First-principles data

crystal  symmetry  case  method  remark  computed band gap [eV]  measured
AlAsPSb  P3m1, No. 156  -  PBE  doubtful: so small a gap may close between the k-points  0.08  -
N₂OZr₂  P2₁/m, No. 11  P21/m before relaxation  r²SCAN  -  1.38  -
r-BN  R3m  -  HSE06@PBE  -  5.36  optical gap 5.95 eV (3-layer polytype, 8 K, micro-photoluminescence)
IScTe  -  nanosheet  HSE06  -  2.12  -